Simulation summary

- Mn$_{2}$OS (No. 166), FM ordering: LDA magnetic moment 2.02 μB/atom
- Al$_{3}$As$_{4}$Ga (No. 38): PBEsol volume 22.9 Å³/atom
- Ag$_{2}$CuSn (No. 156): r2SCAN volume 18.1 Å³/atom
- Br$_{6}$CeLa (No. 174), uniaxially strained by +2% along [11$\bar{2}$0]: PET-OMat-S (machine-learned potential) energy relative to the unstrained cell 0.715 meV/atom, uniaxial stress, positive in tension 0.336 GPa
- AsHTe$_{3}$ (No. 148): r2SCAN density of states within about 0.2 eV of the Fermi level 0.448 states/eV per atom
- F$_{3}$LiMg (No. 221): PBE+D3(BJ) Poisson's ratio (Hill average) 0.266, longitudinal speed of sound in a polycrystal 7.271 km/s, transverse speed of sound in a polycrystal 4.104 km/s, elastic Debye temperature 599.8 K
- HfPdSe$_{4}$ (No. 10): r2SCAN+rVV10 density 7.171 g/cm³, mean distance to the nearest neighbour 2.570 Å, lattice constant a 5.992 Å, lattice constant b 3.741 Å, lattice constant c 6.208 Å, β of the conventional cell 91.38 °
- O$_{6}$SnSr$_{2}$Ti (No. 225): r2SCAN (remark: doubtful: it includes the strain energy of another functional's geometry) formation energy -3.00 eV/atom
- Cl$_{6}$Rb$_{2}$W (No. 225), under an applied pressure of 1.5 GPa: PBE lattice constant a 9.870 Å, density 3.920 g/cm³, mean distance to the nearest neighbour 2.625 Å, shortest distance from Cl to its first shell of neighbours 2.378 Å, longest distance from Cl to its first shell of neighbours 2.378 Å, change in volume -9.402 % [lab value: Cl6Rb2W (Fm-3m) at ambient pressure: a = 9.957 Å (293 K, diffraction)]
- BaHf$_{2}$O$_{6}$Sr (No. 123): PBEsol density 8.000 g/cm³, mean distance to the nearest neighbour 2.233 Å, lattice constant a 5.839 Å, lattice constant c 4.127 Å, mean distance from the Hf site to its 6 nearest neighbours 2.064 Å
- LiNbO3-type lithium metatantalate, ε$_{biax}$ = +1.2% in the (0001) plane: PET-OMat-S (machine-learned potential) volume 11.0 Å³/atom [lab value: unstrained LiTaO3 (R3c): volume 10.57 Å³/atom (293 K, diffraction)]
- CGe$_{4}$PbSi$_{4}$ (No. 160): PBE formation energy 0.40 eV/atom
- Co$_{2}$OS (No. 115), FM ordering: PBE+U density of states within about 0.4 eV of the Fermi level 0.448 states/eV per atom, spin polarisation near the Fermi level -14.87 %, largest spin moment on one atom 2.053 μB
- Mg2SnBr6, sheet, +0.8% biaxial strain in its plane: PBE ionization potential 6.40 eV
- NiAs-type molybdenum mononitride (No. 194), under an applied pressure of 10 GPa: r2SCAN+rVV10 density of states within about 0.2 eV of the Fermi level 0.439 states/eV per atom, mean Fermi velocity 7.369 10⁵ m/s
- NbO$_{6}$Pb$_{2}$Zr (No. 99), ε$_{biax}$ = +1.2% in the (001) plane: PBEsol calculated band gap 0.00 eV